DFT results

DFT-PBEsol gives ZrSi2Ge3 [Cm] a density ρ of 5.010 g/cm3, an average nearest-neighbor distance ⟨d<sub>NN</sub>⟩ of 2.447 Å, a unit-cell edge length a of 18.04 Å, a unit cell dimension b of 3.820 Å, a lattice constant c of 7.660 Å and a conventional unit-cell parameter β of 113.5 °. DFT-PBEsol predicts that 4H-germanium carbide [P6<sub>3</sub>mc] (initially P63mc) has a volume per atom of 11.9 Å3/atom. DFT-PBE gives a free-standing 2D crystal of molybdenum diselenide (+1% in-plane uniaxial strain perpendicular to the shortest lattice vector) a lowest zone-centre optic mode frequency (negative when imaginary) of 160.8 cm^-1. HSEsol predicts that a free-standing 2D crystal of Al<sub>2</sub>SeS has an electron affinity of 3.82 eV. CHGNet 0.3.0 (machine-learned potential) predicts that MnZnOTe [P3m1] (+2% biaxial strain in the (0001) plane, other dimensions held) (remark: doubtful: it relaxed to a cell whose proportions differ from the given one's by over 8%) has a strain energy per atom of 6.101 meV per atom and an average in-plane normal stress (+ tensile, − compressive) of 2.130 GPa. optB88-vdW gives hexagonal tungsten molybdenum selenide WMoSe<sub>4</sub> [P-6m2] a lowest zone-centre optic mode frequency (negative when imaginary) of 21.98 cm^-1. DFT-PBE gives a free-standing 2D crystal of Fe<sub>2</sub>AsI an average DOS within approximately ±0.2 eV of the Fermi level of 0.597 states/eV per atom, an electron spin polarization in an energy window around E<sub>F</sub> of -8.25 % and a largest local magnetic moment (spin contribution) of 2.490 Bohr magnetons. DFT-PBEsol gives hexagonal lanthanum oxysulfide ((10-10) in-plane biaxial strain of -1.2%) a volume per atom of 18.9 Å3/atom. Experiment gives unstrained La2O2S (P-3m1) a volume of 19.70 Å³/atom (diffraction). PBE+U gives monoclinic EuNi<sub>2</sub>Au<sub>4</sub> intermetallic [C2/c] a net spin moment of 0.95 μ_B/atom. DFT-PBE gives tetragonal HZO [P-4m2] (under uniaxial strain of +3% in the [110] direction, other dimensions fixed) a m<sub>e</sub>* of 0.84 mₑ. DFT-PBEsol gives Fe2Co3Pd3 [R-3m] an average DOS within approximately ±0.2 eV of the Fermi level of 1.006 states/eV per atom, an electron spin polarization in an energy window around E<sub>F</sub> of -71.47 % and a largest local magnetic moment (spin contribution) of 2.870 Bohr magnetons. DFT-PBEsol predicts that monoclinic zirconium titanium nitride ZrTiN<sub>2</sub> [C2/m] has a unit-cell edge length a of 5.384 Å, a unit cell dimension b of 9.346 Å, a lattice constant c of 5.371 Å, a density ρ of 6.524 g/cm3, an average nearest-neighbor distance ⟨d<sub>NN</sub>⟩ of 2.147 Å and a conventional unit-cell parameter β of 109.2 °. DFT-r2SCAN predicts that Ga3Te2S [I4/mmm] (at 3 GPa) has an average DOS within approximately ±0.2 eV of the Fermi level of 0.396 states/eV per atom. MACE-MPA-0 (machine-learned potential) predicts that rhombohedral cadmium manganese sulfide CdMnS<sub>2</sub> [R-3m] has a volume per atom of 19.4 Å3/atom. r²SCAN0 gives GeSi7 [Cm] (started as P1) a calculated band gap of 1.95 eV. DFT-PBEsol gives cubic MgMn intermetallic [Pm-3m] an average DOS within approximately ±0.4 eV of the Fermi level of 0.944 states/eV per atom and a largest local magnetic moment (spin contribution) of 3.408 Bohr magnetons. DFT-PBE gives Ni7Zn3Ga4 [R3] a volume per atom of 12.4 Å3/atom. HSEsol gives trigonal Sc<sub>2</sub>GeSb<sub>2</sub>Te<sub>7</sub> [P-3m1] a calculated band gap of 0.54 eV. CHGNet 0.3.0+D3(BJ) (machine-learned potential) gives EuBaHfTiO6 [F-43m] (-2% biaxial strain in the (001) plane) a volume per atom of 13.0 Å3/atom. DFT-PBE gives monoclinic copper gallium tungsten oxide CuGaW<sub>2</sub>O<sub>8</sub> [P2] ((010) in-plane biaxial strain of +1.5%) (remark: doubtful) a hole eff. mass (directional harmonic avg.) of 2.302 mₑ. GFN1-xTB (tight binding) gives tetragonal SnSiGe<sub>2</sub> [I-42d] ((001) in-plane biaxial strain of -1.5%) a volume per atom of 24.8 Å3/atom. PBE+D3 predicts that trigonal Al<sub>3</sub>P<sub>2</sub>As [P3m1] has a lowest zone-centre optic mode frequency (negative when imaginary) of 78.54 cm^-1. PBE+D3(BJ) predicts that hexagonal zinc germanium nitride [P-6m2] (pressurized to 12 GPa) has a calculated band gap of 0.00 eV. In experiments on ZnGeN2 (Pna21) at ambient pressure, the band gap is 3.3 eV (approximate value). DFT-PBEsol gives Rb2Li2AsBr [No. 160] a volume per atom of 36.6 Å3/atom. PET-OMAD-S+D3(BJ) (machine-learned potential) predicts that monoclinic indium monoselenide has a volume per atom of 23.8 Å3/atom. DFT-PBEsol gives monoclinic gallium scandium oxide Ga<sub>3</sub>ScO<sub>6</sub> [Cm] ((001) in-plane biaxial strain of -2.4%) a volume per atom of 10.8 Å3/atom. PBE0 predicts that Cs2LiGaCl6 [Fm-3m] (at 4 GPa) has a calculated minimum direct band gap of 4.888 eV. PBE+U predicts that orthorhombic thallium chromium vanadium oxide TlCrVO<sub>4</sub> [Pmmn] has a volume per atom of 14.8 Å3/atom. SevenNet-l3i5 (machine-learned potential) gives orthorhombic tungsten titanium vanadium silicide WTi<sub>2</sub>VSi<sub>4</sub> [Pmm2] ((001) in-plane biaxial strain of -2.25%) (remark: doubtful: it relaxed to a cell whose proportions differ from the given one's by over 8%) a volume per atom of 14.1 Å3/atom. DFT-PBEsol predicts that monoclinic PdAuSn<sub>6</sub>Bi<sub>2</sub> intermetallic [P2] ((100) in-plane biaxial strain of -1.2%) has a unit-cell edge length a of 6.595 Å, a unit cell dimension b of 6.479 Å, a lattice constant c of 6.605 Å, a density ρ of 9.534 g/cm3, an average nearest-neighbor distance ⟨d<sub>NN</sub>⟩ of 2.818 Å and a distance from palladium to the closest atom in its first coordination shell of 2.744 Å. DFT-PBE predicts that tetragonal lead calcium ruthenium oxide PbCaRu<sub>2</sub>O<sub>6</sub> [I-42m] has a volume per atom of 12.2 Å3/atom. r²SCAN+rVV10 predicts that fcc palladium has an elastic constant C<sub>44</sub> of 69.98 GPa. As measured, it has a C44 of 71.73 GPa (fcc, single crystal, 300 K, adiabatic).